ordered Sn0.5Ge0.5 [F-43m, No. 216]
functional: PBE
remark: doubtful
electronic density of states near the Fermi level (within about 0.2 eV): 0.055 states/eV per atom

fluorite-type CoSi2 [Fm-3m], at 2 GPa
functional: r²SCAN
λ_e-ph: 0.380
mean free path of electrons at 300 K: 11.41 nm

hexagonal Li3P [P63/mmc], -2% biaxial strain in the (0001) plane
functional: PBEsol+D3
strain energy: 5.005 meV per atom
mean biaxial stress (tension positive): -2.989 GPa

CaAl2C2 [P-3m1]
functional: PBEsol
ΔE_f: -0.26 eV/atom

rocksalt CaSe, under biaxial strain of +1% in the (001) plane
functional: PET-OMat-S (machine-learned potential)
mean atomic volume: 27.0 Å³/atom

TaW3 [Cmmm, No. 65]
functional: r²SCAN
bulk elastic modulus: 288 GPa

GaAl3Sb2As2 [P-4m2, No. 115]
functional: PET-OMat-S (machine-learned potential)
remark: doubtful
average lattice thermal conductivity at 300 K: 19.49 W/m-K
lattice thermal conductivity κ_⊥ (normal to c) at 300 K: 22.34 W/m-K
lattice thermal conductivity parallel to c (300 K): 13.78 W/m-K
average lattice thermal conductivity of the isotopically pure crystal at 300 K: 19.73 W/m-K

β-H2CdO2, under biaxial strain of -1% in the (0001) plane
functional: HSE06@PBE
computed smallest valence-to-conduction band gap at the same k-point: 3.714 eV

Mg2FeH6 [Fm-3m, No. 225]
functional: SevenNet-0 (machine-learned potential)
ΔE_f: -0.34 eV/atom
experiment: formation enthalpy -232.2 kJ/mol

B2 RhY [Pm-3m]
functional: PBEsol
mean free path of electrons at 300 K: 22.14 nm

alpha-Cr, at a pressure of 8 GPa
functional: PBE
bulk elastic modulus: 292 GPa
experiment: Cr (bcc, Im-3m) at ambient pressure: bulk modulus 152.3 GPa (298 K, derived from single-crystal elastic constants)

C15 CaNi2 [Fd-3m, No. 227]
functional: PBEsol
intrinsic resistivity at 300 K: 23.4 uOhm cm

Ba4Cl5F3 [P-43m, No. 215]
functional: PET-OMAD-S (machine-learned potential)
remark: doubtful: the cell and its end members may not have kept one structure
energy relative to the composition-weighted average of BaF2 and BaCl2 in their Fm-3m forms: 143.4 meV per atom

rutile-type OsO2
functional: PBEsol
length of lattice vector a: 4.471 Å
lattice parameter c: 3.193 Å
mass density: 11.56 g/cm^3
mean nearest-neighbor separation: 1.953 Å
shortest Os–neighbor distance in the first coordination shell: 1.953 Å
longest Os–X distance (X = first-shell neighbor): 2.002 Å
experiment: a = 4.51, c = 3.19 Å (tetragonal), density 11.37 g/cm³ (single crystal)

cubic perovskite CsCaF3 [Pm-3m, No. 221], at a pressure of 4 GPa
functional: PET-OMat-S (machine-learned potential)
average lattice thermal conductivity at 300 K: 2.997 W/m-K
average lattice thermal conductivity of the isotopically pure crystal at 300 K: 3.011 W/m-K

rock-salt PbSe [Fm-3m]
functional: PET-OMAD-S (machine-learned potential)
mean atomic volume: 28.4 Å³/atom
experiment: volume 28.71 Å³/atom (diffraction)

RhAgCu2 [P4/mmm]
functional: PBEsol
mean atomic volume: 13.2 Å³/atom

Sc2InN3 [I4/mmm, No. 139]
functional: PBEsol
mass density: 5.842 g/cm^3
mean nearest-neighbor separation: 2.217 Å
length of lattice vector a: 3.202 Å
lattice parameter c: 13.69 Å
average In-site bond length (6 nearest neighbors): 2.292 Å

β-cristobalite SiO2 [I-42d], at 8 GPa
functional: rigid-ion Morse (force field)
mean atomic volume: 11.7 Å³/atom
experiment: SiO2 (P3221) at ambient pressure: volume 12.56 Å³/atom (diffraction)

vacancy-ordered double perovskite Rb2PtCl6 [Fm-3m]
functional: PET-MAD-S 1.6 (machine-learned potential)
shear modulus (VRH average): 7.78 GPa
aggregate Young's modulus Y (VRH): 19.57 GPa
elastic modulus C11: 20.52 GPa
elastic modulus C12: 9.89 GPa
elastic modulus C44: 10.04 GPa
Poisson's ratio (Hill): 0.257

α-NiS [P63/mmc]
functional: PBEsol
remark: without LO-TO splitting
highest optical phonon frequency at Γ: 290 cm⁻¹
experiment: NiS (R3m): highest zone-centre phonon 370 cm⁻¹ (Raman)

zincblende InP [F-43m, No. 216]
functional: HSE06@PBE
computed band gap: 1.33 eV
experiment: band gap 1.35 eV (300 K)

Li2PdGa [F-43m, No. 216]
functional: optB88-vdW
electronic density of states near the Fermi level (within about 0.2 eV): 0.369 states/eV per atom
average band velocity magnitude at E_F: 8.431 10⁵ m/s

zincblende CdTe, under biaxial strain of +2.4% in the (001) plane
functional: Stillinger-Weber (force field)
strain energy: 5.538 meV per atom
mean biaxial stress (tension positive): 1.049 GPa